ordered Sn₀.₅Ge₀.₅Se (Pmn2₁) by HSE06 → calculated band gap 1.01 eV
wurtzite SnC (P63mc) by HSE06@PBE → calculated band gap 1.50 eV
FeAl (Pm-3m) by PBE → calculated band gap 0.00 eV [experimental value: band gap = 0 eV (metallic, no gap)]
LaMn₂Si₂ (lanthanum manganese silicide) (I4/mmm) by r2SCAN → calculated band gap 0.00 eV